{"formula": "Fe2RhNi", "sg": "P4/mmm, no. 123", "xc": "PET-OMat-S (machine-learned potential)", "volume [Å³/atom]": 12.5}
{"formula": "Li2CuTlAs2", "sg": "R3m, no. 160", "case": "pressure: 10 GPa", "xc": "DFT (PBEsol)", "lattice constant a [Å]": 4.079, "lattice constant c [Å]": 20.49, "density [g/cm³]": 7.285, "mean distance to the nearest neighbour [Å]": 2.427, "mean distance from the Tl site to its 4 nearest neighbours [Å]": 2.659}
{"formula": "CrMoO6", "sg": "P4/mmm, no. 123", "case": "pressure: 7.5 GPa", "xc": "vdW-DF-cx", "calculated band gap [eV]": 0.00}
{"formula": "marcasite-type RuSb2", "case": "(001) biaxial strain, ε = -2.4%", "xc": "DFT (PBE)", "energy relative to the unstrained cell [meV/atom]": 25.71, "mean in-plane stress, positive in tension [GPa]": -8.117}
{"formula": "ZrSiS", "sg": "P4/nmm", "case": "-0.8% uniaxial strain along [100]", "xc": "PET-MAD-S 1.6 (machine-learned potential)", "lowest optical phonon at the zone centre (negative if imaginary) [cm⁻¹]": 132.2}
{"formula": "Nb4InC3", "sg": "P6_3/mmc, no. 194", "case": "uniaxially strained by -0.8% along [0001]", "xc": "DFT (PBEsol)", "lattice constant a [Å]": 3.146, "lattice constant c [Å]": 24.55, "density [g/cm³]": 8.250, "mean distance to the nearest neighbour [Å]": 2.285, "shortest distance from C to its first shell of neighbours [Å]": 2.149, "longest distance from C to its first shell of neighbours [Å]": 2.243}
{"formula": "cubic NbC", "case": "(111) biaxial strain, ε = -3%", "xc": "MACE-MPA-0 (machine-learned potential)", "energy relative to the unstrained cell [meV/atom]": 36.50, "mean in-plane stress, positive in tension [GPa]": -17.47}
{"formula": "CSiO4", "sg": "P-3m1, no. 164", "xc": "DFT (PBE)", "volume [Å³/atom]": 14.1}
{"formula": "Fe2Ni", "sg": "Fm-3m, no. 225", "xc": "revPBE", "energy of formation [eV/atom]": 0.42}
{"formula": "Al4TeSeS2", "sg": "P3m1, no. 156", "case": "pressure: 1.5 GPa", "xc": "PET-OMAD-S+D3(BJ) (machine-learned potential)", "volume [Å³/atom]": 22.2}
{"formula": "Ga4Te2SeS", "sg": "Pm, no. 6", "xc": "PBE+D3(BJ)", "mean electron mass [m_e]": 0.29}
{"formula": "CsMgF3", "sg": "Pm-3m, no. 221", "xc": "DFT (LDA)", "lowest optical phonon at the zone centre (negative if imaginary) [cm⁻¹]": 163.0, "mean electronic relative permittivity": 2.546, "long-wavelength refractive index (mean over directions)": 1.595, "birefringence (extraordinary less ordinary index)": 0.000}
{"formula": "antifluorite Mg2Sn", "sg": "Fm-3m, no. 225", "xc": "PET-OMAD-S (machine-learned potential)", "volume [Å³/atom]": 25.5, "lab value": "volume = 25.73 Å³/atom (diffraction)"}
{"formula": "ordered Sn0.2Si0.8C", "sg": "P3m1, no. 156", "xc": "PET-OMAD-S (machine-learned potential)", "volume [Å³/atom]": 11.4}
{"formula": "ordered InSe0.75S0.25", "sg": "P3m1, no. 156", "xc": "PBEsol+D3", "energy of formation [eV/atom]": -0.52}
{"formula": "LiI", "sg": "P63mc", "xc": "DFT (PBE)", "remark": "without LO-TO splitting", "top optical phonon [cm-1]": 291, "lab value": "LiI (Fm-3m): highest zone-centre phonon = 144 cm⁻¹ (film, far-infrared transmission)"}
{"formula": "CoNiCu", "sg": "P3m1, no. 156", "case": "(10-10) biaxial strain, ε = +0.75%", "xc": "EAM (force field)", "volume [Å³/atom]": 11.4}
{"formula": "In2GeSiO7", "sg": "Cm, no. 8", "case": "(010) biaxial strain, ε = -2%", "xc": "DFT (PBEsol)", "lattice constant a [Å]": 6.458, "lattice constant b [Å]": 8.971, "lattice constant c [Å]": 4.749, "density [g/cm³]": 5.458, "mean distance to the nearest neighbour [Å]": 1.760, "shortest distance from O to its first shell of neighbours [Å]": 1.602}
{"formula": "Sn3AlN", "sg": "Pm-3m", "xc": "HSE03", "calculated band gap [eV]": 0.00}
{"formula": "HfPtS4", "sg": "P3m1", "case": "on the lattice of HfSnS4", "xc": "LDA+SOC", "remark": "doubtful", "hole mass (harmonic mean over directions) [m_e]": 1.589}
{"formula": "ordered ReS1.5Te0.5", "sg": "P3m1, no. 156", "xc": "PBE+D3(BJ)", "energy of formation [eV/atom]": -0.26}
{"formula": "Nb3Mn8Al", "sg": "P3m1, no. 156", "xc": "DFT (PBE)", "calculated gap between filled and empty bands at the mesh's k-points, which can be wider than the band gap (0 if under 0.1 eV) [eV]": 0.00}
{"formula": "Hf5ZrN6", "sg": "P-62m, no. 189", "case": "+2.25% strain along [0001], no Poisson relaxation", "xc": "DFT (PBEsol)", "density of states within about 0.4 eV of the Fermi level [states/eV per atom]": 0.290}
{"formula": "Nb5Co11", "sg": "P4mm, no. 99", "xc": "DFT (PBEsol)", "density [g/cm³]": 9.555, "mean distance to the nearest neighbour [Å]": 2.532, "lattice constant a [Å]": 3.680, "lattice constant c [Å]": 14.28, "mean distance from the Nb site to its 12 nearest neighbours [Å]": 2.590}